DFT results

| compound | symmetry | case | functional | remark | result | experiment |
|---|---|---|---|---|---|---|
| B2NP | R3m | +0.8% biaxial strain in the (11-20) plane | PET-MAD-S 1.6 (machine-learned potential) | without LO-TO splitting | top optical phonon 994 cm⁻¹ | - |
| CaMnS2 | I41/amd, #141 | - | GGA-PBE | without LO-TO splitting | top optical phonon 280 cm⁻¹ | - |
| Ge4SSe2Te | Pm | - | DFT-LDA | - | theoretical smallest direct gap 0.647 eV | - |
| GeNi3PdSi3 | Pm, #6 | - | r²SCAN | doubtful: it includes the strain energy of another functional's geometry | energy of formation -0.41 eV per atom | - |
| SrSnO3 | Imma | - | GGA-PBEsol | doubtful | hole mass (harmonic mean over directions) 1.651 m_e | - |
| AgNi | R-3m, #166 | at the lattice parameters of NiCu | GGA-PBEsol | - | density of states within about 0.2 eV of the Fermi level 0.752 states/eV per atom; mean Fermi velocity 3.921 10⁵ m/s; largest spin moment on one atom 0.000 μB | - |
| cubic ETO | - | ε_biax = +1.2% in the (110) plane | GGA-PBEsol | - | density 6.948 g/cm³; mean distance to the nearest neighbour 2.102 Å; shortest distance from Ti to its first shell of neighbours 1.942 Å; longest distance from Ti to its first shell of neighbours 1.963 Å; strain normal to the (110) plane -0.896 % | unstrained EuTiO3 (perovskite type, Pm-3m): density = 6.952 g/cm³ (X-ray cell volume) |
| BiCuLi2 | Fm-3m, #225 | pressure: 12 GPa | GGA-PBEsol | - | lowest optical phonon at the zone centre (negative if imaginary) 99.77 cm⁻¹ | - |
| ordered W0.5Mo0.5STe | P-6m2, #187 | +1.6% biaxial strain parallel to (0001), zero out-of-plane strain | r2SCAN+rVV10 | - | lowest optical phonon at the zone centre (negative if imaginary) 26.28 cm⁻¹ | - |
| Ag5AuSn2 | Amm2, #38 | - | SevenNet-0 (machine-learned potential) | - | energy of formation -0.05 eV per atom | - |
| Al5B2P7 | Imm2 | - | PET-OMat-S+D3(BJ) (machine-learned potential) | - | volume 17.4 Å³ per atom | - |
| InGaScAlO6 | Cm | +1.5% biaxial strain in the (001) plane | GGA-PBE | - | longest distance from Sc to its first shell of neighbours 2.306 Å; strain normal to the (001) plane -0.876 % | - |
| Sr2NI (strontium nitride iodide) | R-3m, #166 | - | DFT-LDA | - | theoretical smallest direct gap 1.833 eV | - |
| ordered Ba0.5Sr0.5Zr0.5Ti0.5O3 | Pmm2, #25 | - | LAK | doubtful: the result may have an error that comes from the set-up or the analysis | mean electron mass 0.72 electron masses | - |
| Co3Mn | R-3m, #166 | - | PET-OMat-S (machine-learned potential) | - | shear modulus (Hill average) 62.10 GPa; Young's modulus (Hill average) 164.4 GPa; elastic constant C11 306.8 GPa; elastic constant C12 135.2 GPa; elastic constant C13 71.81 GPa; elastic constant C33 248.6 GPa | - |
| GeO6Si2 | C2, #5 | ε_biax = +1.5% in the (001) plane | revPBE+D3(BJ) | doubtful | hole mass (harmonic mean over directions) 3.179 m_e | - |
| Ba2O6SiTi | Fm-3m, #225 | - | WC | doubtful | mean electron mass 1.26 electron masses | - |
| ordered Ba0.5Sr0.5HfO3 | Fm-3m, #225 | - | HSEsol | - | theoretical band gap 5.02 eV | - |
| CuH3K | I4/mcm, #140 | ε_biax = -1.5% in the (001) plane | GGA-PBE | - | lowest optical phonon at the zone centre (negative if imaginary) -425.9 cm⁻¹ | - |
| Li2MoO6Ti | P4/mmm, #123 | pressure: 5 GPa | GGA-PBE | - | change in volume -2.633 % | - |
| rock salt scandium mononitride | - | - | GGA-PBE | without LO-TO splitting | top optical phonon 281 cm⁻¹ | ScN (Fm-3m): highest zone-centre phonon = 340.7 cm⁻¹ (film, spectroscopic ellipsometry) |
| C11b Al2Fe | - | - | WC | doubtful: the gap is so narrow that the bands may be crossed or inverted | theoretical smallest direct gap 0.431 eV | - |
| HfO6Si2 | C222, #21 | pressure: 3 GPa | B3LYP | - | theoretical smallest direct gap 7.216 eV | - |
| ZnSnO3 (zinc metastannate) | R32, #155 | pressure: 7.5 GPa | r²SCAN | - | mean electron mass 0.23 electron masses | - |
| AuGeNiPd | P3m1, #156 | - | GGA-PBEsol | - | density 12.30 g/cm³; mean distance to the nearest neighbour 2.520 Å; lattice constant a 2.876 Å; lattice constant c 8.191 Å; mean distance from the Ge site to its 3 nearest neighbours 2.341 Å | - |
| P2WO8 | Pnnm | - | PET-OMat-S (machine-learned potential) | - | shear modulus (Hill average) 42.12 GPa; Young's modulus (Hill average) 111.0 GPa; Poisson's ratio (Hill average) 0.317; longitudinal speed of sound in a polycrystal 6.270 km/s; transverse speed of sound in a polycrystal 3.245 km/s; elastic Debye temperature 447.6 K | - |
| MoS8Sn2V | C2/m, #12 | - | DFT-LDA | - | density of states within about 0.4 eV of the Fermi level 0.499 states/eV per atom | - |
| SrCo2As2O8 | P-1 | - | PBE+U | - | energy of formation -1.97 eV per atom | - |
| CdSSeSn | - | free-standing 2D crystal, biaxial strain ε_∥ = +0.8% | DFT-LDA | - | energy relative to the unstrained cell 0.470 meV/atom; mean in-plane stress, positive in tension 0.217 N/m | - |
| Mg6S5Se | P3m1, #156 | - | PBE+D3(BJ) | - | energy of formation -1.46 eV per atom | - |
| CuAl2-type chromium diantimonide | - | ferromagnetic (110) planes stacked antiferromagnetically | DFT-LDA | doubtful: it includes the strain energy of another functional's geometry | energy relative to the ferromagnetic start 7.99 meV per Cr atom | - |
| wurtzite HgSe | P63mc | on the lattice of CdSe | PET-OMAD-S (machine-learned potential) | - | elastic constant C44 9.92 GPa; Poisson's ratio (Hill average) 0.406; longitudinal speed of sound in a polycrystal 2.931 km/s; transverse speed of sound in a polycrystal 1.163 km/s; elastic Debye temperature 129.0 K | unstrained HgSe (F-43m): Poisson's ratio = 0.361 (isotropic average of measured elastic constants), Debye temperature = 151 K (from elastic constants, 10 MHz pulse-echo elastic constants) |